First-principles data

With PBE+U, we obtain for BaFePO5 (C2) a formation enthalpy of -2.68 eV per atom. With PBE+rVV10L, we obtain for TaNbN2 (P-6) (+2% uniaxial strain along [0001]) a density of states N(E) averaged over approximately E_F ± 0.4 eV of 0.133 states/eV per atom. Calculations on ZrTaC₂ (R3m) with DFT-PBE yield a volume of 15.2 Å³/atom. With optB88-vdW, we obtain for Ge₃Si₃N₈ (R3) a calculated E_g of 2.89 eV. Calculations on GeSn₃S₄ (Cm) (P = 2 GPa) with GLLB-SC yield a calculated E_g of 0.52 eV. When Ge0.25Sn0.75S (Pnma) is measured, the band gap is 1.27 eV (nanostructure, diffuse reflectance). Calculations on LaZnTl (P63/mmc) with r2SCAN+D3(BJ)-ATM yield a density of states N(E) averaged over approximately E_F ± 0.2 eV of 0.476 states/eV per atom. With DFT-PBEsol, we obtain for HfNb5CN5 (P3m1) (at 12 GPa) a density of states N(E) averaged over approximately E_F ± 0.4 eV of 0.389 states/eV per atom. With DFT-PBE, we obtain for PdNi3Si4 (Pm) (+0.75% biaxial strain in the (001) plane) a calculated E_g of 0.00 eV.